Q: What does AM05 give for cubic osmium ditelluride [Pa$\bar{3}$, No. 205]?
A: The average volume per atom is 21.6 Å^3/atom.
When it is measured, the volume is 21.81 Å³/atom (diffraction).